Volume: theory against experiment

Ca5Al6O14 (Cmc21)
- calculated, r2SCAN meta-GGA: 12.72 Å³/atom
- calculated, r2SCAN0: 12.55 Å³/atom
- calculated, HSE06 hybrid DFT: 12.76 Å³/atom
- measured: 12.70 Å³/atom (diffraction)

pyrochlore Hg2Mn2SF6
- calculated, r2SCAN+U: 15.18 Å³/atom
- measured: 14.94 Å³/atom (diffraction)

C34H16 (P21/c)
- calculated, rVV10: 9.071 Å³/atom
- calculated, r2SCAN+rVV10: 8.95 Å³/atom
- calculated, HSE06+D3: 9.329 Å³/atom
- calculated, r2SCAN+D3(BJ): 8.994 Å³/atom
- measured: 9.23 Å³/atom (100 K, diffraction)

C26H18Se2 (P-1)
- calculated, HSE06+D3: 10.75 Å³/atom
- calculated, r2SCAN+D3(BJ): 10.39 Å³/atom
- measured: 11.06 Å³/atom (292 K, diffraction)

ScAg2Al (Fm-3m)
- calculated, PET-OMAD-S (machine-learned potential): 17.23 Å³/atom
- calculated, DFT (PBEsol): 17.24 Å³/atom
- calculated, DFT (PBE): 18.04 Å³/atom
- calculated, LAK: 18.68 Å³/atom
- calculated, r2SCAN meta-GGA: 17.64 Å³/atom
- measured: 17.68 Å³/atom (diffraction)

C16H13N3O3 (R3)
- calculated, r2SCAN+rVV10: 9.69 Å³/atom
- measured: 10.04 Å³/atom (125 K, diffraction)

K3Os(SO2)(CN)4·H2O (P-1)
- calculated, r2SCAN+rVV10: 15.17 Å³/atom
- measured: 15.71 Å³/atom (293 K, diffraction)

CH2ClHgN5 (P21/c)
- calculated, r2SCAN+rVV10: 11.97 Å³/atom
- measured: 12.29 Å³/atom (296 K, diffraction)

C8H8Cl2O4S (P-1)
- calculated, r2SCAN+rVV10: 10.9 Å³/atom
- measured: 11.94 Å³/atom (296 K, diffraction)

C6H7O2N3 (P212121)
- calculated, r2SCAN+D4: 8.66 Å³/atom
- measured: 9.30 Å³/atom (293 K, diffraction)
- measured: 8.92 Å³/atom (100 K, diffraction)

GaNb4Se8 (F-43m)
- calculated, DFT (PBE): 22.48 Å³/atom
- calculated, r2SCAN meta-GGA: 22.21 Å³/atom
- calculated, DFT (PBEsol): 21.39 Å³/atom
- calculated, PET-OMat-S (machine-learned potential): 22.69 Å³/atom
- measured: 21.76 Å³/atom (diffraction)

CsH2PO3 (P21/c)
- calculated, r2SCAN meta-GGA: 16.18 Å³/atom
- measured: 16.09 Å³/atom (150 K, diffraction)